formula; symmetry; case; theory; remark; result; lab value
C6H14Fe2N4O4Te2; No. 2; -; optB88-vdW+U; -; direction-averaged hole mass m_h (harmonic mean) 1.918 mₑ; -
YO2; P42/mnm; -; TASK; -; computed energy band gap 0.0 eV; -
AuBa2N; No. 160; -; DFT-PBEsol; -; "direction-averaged hole mass m_h (harmonic mean) 0.867 mₑ; VRH shear modulus G 16.17 GPa; Young's modulus E in the Hill approximation 42.96 GPa; energy per atom referenced to the R-3m structure 0.55 meV/atom; Poisson's ratio (Voigt–Reuss–Hill average) 0.329"; -
ScP; No. 194; -; DFT-PBEsol; -; average volume per atom 19 Å3/atom; ScP (Fm-3m): volume 18.74 Å³/atom (diffraction)
Ni3MoGe2Si2; No. 38; -; SevenNet-0 (machine-learned potential); -; "VRH shear modulus G 32.66 GPa; Young's modulus E in the Hill approximation 92.38 GPa; Poisson's ratio (Voigt–Reuss–Hill average) 0.414; longitudinal wave velocity of the polycrystalline aggregate 5.467 km/s; speed of sound (shear waves, polycrystal) 2.093 km/s; elastic Debye temperature θ_D 299.2 K"; -
A-type Y2O3; P-3m1; -3.6% uniaxial strain along [1-100], other dimensions held; DFT-PBEsol; -; "direction-averaged hole mass m_h (harmonic mean) 0.850 mₑ; energy difference ΔE with respect to the unstrained lattice 15.29 meV/atom; stress along the uniaxial loading direction (positive for tension) -10.21 GPa"; -
As2Te3; R-3c; -; DFT-HSE06; doubtful: it includes the strain energy of another functional's geometry; formation energy from the elements 0.2 eV atom⁻¹; As2Te3 (C2/m): formation enthalpy -38 kJ/mol
TiZrRb4As4; No. 23; -; PET-OMat-S (machine-learned potential); -; "VRH shear modulus G 8.19 GPa; Young's modulus E in the Hill approximation 21.45 GPa; Poisson's ratio (Voigt–Reuss–Hill average) 0.309; longitudinal wave velocity of the polycrystalline aggregate 2.897 km/s; speed of sound (shear waves, polycrystal) 1.522 km/s; elastic Debye temperature θ_D 152.5 K"; -
Sb3S4; No. 166; -; rVV10+SOC; -; D(E) averaged from about 0.2 eV below to about 0.2 eV above E_F 0.378 states/eV per atom; -
Nb11Ti; No. 65; uniaxial ε_[100] = -3%, ε_⊥ = 0; DFT-r2SCAN; -; D(E) averaged from about 0.4 eV below to about 0.4 eV above E_F 1.361 states/eV per atom; -
V3Ag; Pm-3m; -; LAK; -; "D(E) averaged from about 0.2 eV below to about 0.2 eV above E_F 1.609 states/eV per atom; average Fermi velocity 2.350 10⁵ m/s"; -
VScO3; P63/mmc; -; DFT-HSE06; -; max. atomic spin moment m_s 1.910 Bohr magnetons; -
Ni3Fe2V; No. 123; biaxial ε_∥ = +2.4%, (001) plane; DFT-PBEsol; doubtful; energy difference ΔE with respect to the unstrained lattice 11.10 meV/atom; -
C2H8CdN2O4Te2; No. 14; under 8 GPa pressure; r2SCAN+rVV10; -; computed energy band gap 2.3 eV; -
Ga2TeSe; No. 164; -; GW (G0W0 from r2SCAN); -; computed minimum direct energy gap 1.591 eV; GaTe0.5Se0.5 (alloy, monoclinic, C2/m): band gap 1.8 eV (nanostructure, photoluminescence)
NiRuPtSi3; No. 6; -; SevenNet-0 (machine-learned potential); doubtful: it relaxed to a cell whose proportions differ from the given one's by over 8%; formation energy from the elements -0.5 eV atom⁻¹; -
Ca3SrPo4; No. 221; biaxial ε_∥ = +1%, (110) plane; HSEsol; -; computed energy band gap 2.1 eV; -
Al2B3As3Sb2; No. 44; +2% [010] uniaxial strain; DFT-HSE06; -; computed energy band gap 0.0 eV; -
Sn3ZnMg2O6; No. 8; -; MACE-MPA-0 (machine-learned potential); -; formation energy from the elements -1.8 eV atom⁻¹; -
WTaS2Te2; No. 156; (0001)-plane biaxial strain: -3.6%, cell clamped out of plane; rev-vdW-DF2; -; "energy difference ΔE with respect to the unstrained lattice 28.93 meV/atom; avg. in-plane stress (+ = tension) -6.270 GPa"; -
Mo2Ti; No. 194; using the TiCr2 cell parameters; r2SCAN+rVV10; -; computed energy band gap 0.0 eV; -
In2AlP2As; Cm; -; DFT-r2SCAN; -; average volume per atom 25 Å3/atom; -
Sn3NbS5Se3; No. 8; -; WC; -; D(E) averaged from about 0.4 eV below to about 0.4 eV above E_F 0.320 states/eV per atom; -
Zn4PbS3Se2; No. 44; -; HSEsol+SOC; -; computed energy band gap 1.5 eV; -
CdSiO3; No. 51; -; rev-vdW-DF2; -; electron effective mass 0.37 mₑ; -
Cu3CoNi4O8; No. 166; -; PBEsol+DMFT; -; "highest long-lived on-site d-electron moment in the paramagnetic (PM) phase 1.634 Bohr magnetons; highest instantaneous on-site magnetic moment of the d electrons 1.762 Bohr magnetons"; -
USi3; Pm-3m; -; DFT-PBEsol; -; "D(E) averaged from about 0.2 eV below to about 0.2 eV above E_F 0.770 states/eV per atom; average Fermi velocity 4.402 10⁵ m/s; VRH shear modulus G 111.3 GPa; Young's modulus E in the Hill approximation 266.2 GPa; elastic stiffness coefficient c11 265.1 GPa; elastic stiffness coefficient c12 86.36 GPa"; -
Te2O2SeS; No. 6; biaxial ε_∥ = -2%, (001) plane; HSE06+D3; -; "lattice constant a 4.326 Å; b lattice parameter 3.520 Å; c-axis lattice parameter 7.971 Å; density 5.492 g cm⁻³; average nearest-neighbor distance 2.121 Å; minimum first-shell distance around S 2.474 Å"; -
Hg2Mg3STe4; No. 160; +1% [1-100] uniaxial strain; DFT-HSE06; -; "computed minimum direct energy gap 1.117 eV; energy difference ΔE with respect to the unstrained lattice 0.425 meV/atom; stress along the uniaxial loading direction (positive for tension) 0.426 GPa"; -
α-GeSe; No. 62; -0.75% [010] uniaxial strain; DFT (LDA); -; direction-averaged hole mass m_h (harmonic mean) 1.155 mₑ; -
Mo2Hf3C2N3; No. 160; under 2.5 GPa pressure; DFT-PBEsol; -; D(E) averaged from about 0.2 eV below to about 0.2 eV above E_F 0.457 states/eV per atom; -
Fe3MnPtNi7; Pmmm; -; DFT-PBEsol; -; min. optical phonon freq. at Γ (imag. as negative) 89.98 cm⁻¹; -